{"compound": "hcp Mg", "space_group": "P63/mmc", "system": "(0001) surface, 7.7 Å film", "expt.": "Mg (P63/mmc): mean surface energy 0.79 J/m²", "method": "EAM (force field)", "surface energy σ [J/m^2]": 0.36}
{"compound": "ordered Ge0.75Si0.25O2", "space_group": "Cmmm", "system": "As_{O} defect (site 3 of 3), sublattice concentration 1/16", "method": "r²SCAN", "a-axis lattice constant [Å]": 6.925, "b lattice parameter [Å]": 7.281, "c [Å]": 5.483, "⟨d⟩ from the doped site to its 3 NNs [Å]": 2.422, "relative variation of the volume per atom [%]": 28.83}
{"compound": "ordered PbS0.5Se0.5 (11-20)", "space_group": "R-3m", "system": "film thickness 6.4 Å", "method": "GGA-PBEsol", "remark": "doubtful: the cell's symmetry or starting geometry may have kept it from a lower structure", "surface energy σ [J/m^2]": 0.62}
{"compound": "SnSi5C6", "space_group": "Cm", "method": "GFN1-xTB (tight binding)", "bulk modulus B0 [GPa]": 195}
{"compound": "ordered Ge0.5Si0.5O2 (010)", "space_group": "P21212", "system": "film thickness 9.4 Å", "method": "GGA-PBE", "VBM depth below vacuum [eV]": 7.37}
{"compound": "CuAlGe2P4", "space_group": "I-4", "system": "Zn substituting for Al, 1 in 4", "method": "LDA", "remark": "doubtful: it includes the strain energy of another functional's geometry", "substitutional energy [eV]": 0.96}
{"compound": "ordered Mg0.5Zn0.5O (010)", "space_group": "Pmc21", "system": "film thickness 11.2 Å", "method": "revPBE+D3(BJ)", "VBM depth below vacuum [eV]": 5.03}
{"compound": "hexagonal Gd2O3", "space_group": "P-3m1", "system": "(0001) surface, 17.5 Å film", "method": "HSE06+D3(BJ)", "largest atomic spin magnetic moment [μB]": 6.849}
{"compound": "post-perovskite calcium iridate", "expt.": "saturation moment per atom 0.008 μB (polycrystal, 5 K, SQUID magnetometry)", "method": "GGA-PBE", "magnetic moment [μB/atom]": 0.13}
{"compound": "Co2PtPdSi4", "space_group": "Pm", "system": "Pt_{Co}× defect (next to 2 Co, 2 Pd and 6 Si), periodic cell with 32 atoms", "method": "r²SCAN", "near-Fermi-level density of states (DOS, window half-width ≈ 0.4 eV) [states/eV per atom]": 0.221}
{"compound": "LuYO3", "space_group": "P3m1", "system": "Ca substituting for Lu, 1 in 6", "method": "WC", "remark": "doubtful: it includes the strain energy of another functional's geometry", "substitutional energy [eV]": 4.18}
{"compound": "rock-salt LaAs", "space_group": "Fm-3m", "system": "neutral La vacancy, 32-atom cell, La-rich", "method": "r²SCAN", "energy of formation [eV]": 7.34}